DFT results

With DFT (PBEsol), we obtain for Sc4PAsBi2 (P2/m) (P = 1 GPa) a calculated band gap E_g of 0.0 eV.
Calculations on BiPO4 (Cmcm) (P = 8 GPa) with DFT (r2SCAN) yield a calculated smallest valence-to-conduction band gap at the same k-point of 4.821 eV.
With r²SCAN+D3(BJ), we obtain for V3Mo2 (I4/mmm) a formation energy of -0.1 eV atom⁻¹.
Calculations on MgPb2S2Se (I4/mmm) (P = 2 GPa) with DFT (PBEsol) yield a mean atomic volume of 23 Å3/atom.
With DFT (r2SCAN), we obtain for HgZn4S5 (I-4) (+0.8% isotropic strain within the (001) plane) a strain energy of 0.673 meV per atom and a mean in-plane stress σ_∥ (positive = tensile) of 0.646 GPa.
Calculations on Rb2CuAgZn2Se4 (C2/m) with DFT (LDA) (remark: doubtful: it includes the strain energy of another functional's geometry) yield a mixing energy relative to RbAgZnSe2 and RbCuZnSe2 in the Cmme structure of -0.727 meV per atom.
Calculations on Bi2InTeSe3Cl (Cm) with DFT (r2SCAN) yield a mean atomic volume of 29 Å3/atom.
Calculations on Hf2S3Se (Pm) (-2.25% (100) biaxial strain, out-of-plane dimension fixed) with PET-MAD-S 1.6+D3(BJ) (machine-learned potential) yield a lowest optical-branch frequency at the BZ center (negative for an imaginary mode) of 62.15 cm⁻¹.
Calculations on Ba2ZrSnO6 (Fm-3m) with hybrid DFT (HSE06) yield a calculated band gap E_g of 5.9 eV. As measured, BaZr0.5Sn0.5O3 (alloy, Pm-3m) has a band gap of 4.2 eV (UV-vis diffuse reflectance at room temperature).
With MACE-MPA-0 (machine-learned potential), we obtain for NiAs-type MgSe (P6_3/mmc) (+1% isotropic strain within the (0001) plane) a strain energy of 1.836 meV per atom and a mean in-plane stress σ_∥ (positive = tensile) of 1.374 GPa.
With PET-MAD-S 1.6 (machine-learned potential), we obtain for Ca3GeN3 (R-3) a Hill-averaged shear modulus G_H of 58.84 GPa, a VRH-averaged elastic modulus E of 143.1 GPa, an elastic stiffness constant C11 of 164.8 GPa, an elastic stiffness constant C12 of 40.30 GPa, an elastic stiffness constant C13 of 48.65 GPa and an elastic stiffness constant C33 of 150.2 GPa.
With DFT (PBEsol), we obtain for Cu2CdSnS2Se2 (C2) (+1.5% biaxial strain in the (001) plane, other dimensions held) a strain energy of 4.556 meV per atom and a mean in-plane stress σ_∥ (positive = tensile) of 2.120 GPa.
Calculations on Sc4CO (P2/m) with optB86b-vdW (remark: doubtful: it includes the strain energy of another functional's geometry) yield a formation energy of -1.3 eV atom⁻¹.
With PET-OMat-S (machine-learned potential), we obtain for NbSi2 (Cmcm) a lowest optical-branch frequency at the BZ center (negative for an imaginary mode) of 95.78 cm⁻¹.
Calculations on Ca2AuCuP2 (P-6m2) (+1% (10-10) biaxial strain, out-of-plane dimension fixed) with DFT (PBEsol) yield a lowest optical-branch frequency at the BZ center (negative for an imaginary mode) of 70.65 cm⁻¹.
Calculations on Mg6RhIn2 (P-62m) with MACE-MPA-0 (machine-learned potential) yield a formation energy of -0.2 eV atom⁻¹.
With DFT (r2SCAN), we obtain for BaAgAuSe2 (Cmme) a formation energy of -1.0 eV atom⁻¹.
Calculations on Co3Ag2Ru3 (P3m1) with DFT (r2SCAN) (remark: not the ground state) yield a net magnetic moment μ of 0.9 μ_B/atom.
With DFT (PBEsol), we obtain for GaAsO4 (I-4) a mean atomic volume of 16 Å3/atom. When GaAsO4 (P3121) is measured, the volume is 13.61 Å³/atom (173 K, diffraction).
With hybrid DFT (HSE06), we obtain for RePt5 (Cmmm) a formation energy of -0.1 eV atom⁻¹.
With PET-OMat-S (machine-learned potential), we obtain for K2Ca2PAs (P4mm) a mean atomic volume of 33 Å3/atom.
With DFT (r2SCAN), we obtain for Rb2CdF2Cl2 (I4/mmm) (P = 6 GPa) (remark: without LO-TO splitting) a maximum zone-center phonon frequency (no LO-TO splitting) of 426 cm⁻¹.
Calculations on B2PSb (R3m) with PET-OMAD-S (machine-learned potential) yield a formation energy of 0.1 eV atom⁻¹.
With rev-vdW-DF2, we obtain for AlSCl (C2/m) (remark: without LO-TO splitting) a maximum zone-center phonon frequency (no LO-TO splitting) of 556 cm⁻¹.
Calculations on ScAsO4 (I4_1/a) with DFT (PBEsol) yield an effective mass of electrons of 0.85 m0.
With PET-MAD-S 1.6 (machine-learned potential), we obtain for MgLaNS (R3m) (remark: doubtful: the cell is unstable against strain in DFT) an elastic stiffness constant C11 of 104.8 GPa, an elastic stiffness constant C12 of 106.5 GPa, an elastic stiffness constant C13 of 47.80 GPa, an elastic stiffness constant C33 of 155.8 GPa and an elastic stiffness constant C44 of 41.15 GPa.
With MACE-MPA-0 (machine-learned potential), we obtain for YP5 (P21/m) (-0.8% uniaxial strain along [010]) a strain energy of 0.428 meV per atom and a σ (uniaxial, tension positive) of -0.824 GPa.
With hybrid DFT (HSE06), we obtain for TaWMo4 (Cmmm) (-3% biaxial strain in the (010) plane) a lowest optical-branch frequency at the BZ center (negative for an imaginary mode) of 139.4 cm⁻¹.
With PBEsol+D3, we obtain for Mg3HgO4 (P3m1) a calculated smallest valence-to-conduction band gap at the same k-point of 0.158 eV.
Calculations on BaAs3 (C2/m) with DFT (r2SCAN) yield a formation energy of -0.8 eV atom⁻¹.
Calculations on KSeAsS (Cc) with SG4 yield a formation energy of -0.6 eV atom⁻¹.
With SevenNet-0 (machine-learned potential), we obtain for W6GeSi (Pm-3) a mean atomic volume of 15 Å3/atom.